PET-OMat-S (machine-learned potential) gives AuCu3-type LaPb3 a V/N of 30.9 A^3/atom. Experimentally, LaPb3 (Pm-3m) has a volume of 29.52 Å³/atom (diffraction). CHGNet 0.3.0 (machine-learned potential) gives arsenopyrite (FeAsS) a V/N of 14.5 A^3/atom. Experimentally, FeAsS (P21/c) has a volume of 14.62 Å³/atom (diffraction). PET-OMat-S (machine-learned potential) predicts that Cs4Li2InGaCl12 (I4/mmm, No. 139) has a V/N of 29.6 A^3/atom. r2SCAN meta-GGA gives zinc blende SnC a V/N of 16.1 A^3/atom. r²SCAN+rVV10 predicts that BN (P-6m2) has a V/N of 8.8 A^3/atom. In the lab, BN (F-43m) shows a volume of 5.91 Å³/atom (diffraction). DFT (PBE) gives In4Sb2AsP (P-42m, No. 111) a V/N of 31.8 A^3/atom. r²SCAN+D3(BJ)-ATM predicts that Nb2Br7Cl (Cm) has a V/N of 28.9 A^3/atom. DFT (PBEsol) predicts that Zn4Sn4SbP7 (P1) has a V/N of 23.3 A^3/atom. DFT (PBEsol) gives Co2ZrSi2 (I4/mmm, No. 139) a V/N of 13.2 A^3/atom. DFT-LDA gives Sc3InN4 (Pm-3m, No. 221) a V/N of 11.3 A^3/atom. DFT (PBE) gives B2NAs (P3m1, No. 156) a V/N of 9.9 A^3/atom. SevenNet-l3i5 (machine-learned potential) predicts that Al5P4As (R3m) has a V/N of 21.3 A^3/atom. PET-OMAD-S (machine-learned potential) predicts that AlBNAs (R3m) has a V/N of 12.4 A^3/atom. DFT (PBEsol) predicts that Na2VBiO6 (R3) has a V/N of 12.9 A^3/atom. vdW-DF gives In6PNAs2Sb2 (Cm, No. 8) a V/N of 30.2 A^3/atom. DFT (PBEsol) gives Ba2SnPbO6 (Fm-3m, No. 225) a V/N of 14.8 A^3/atom.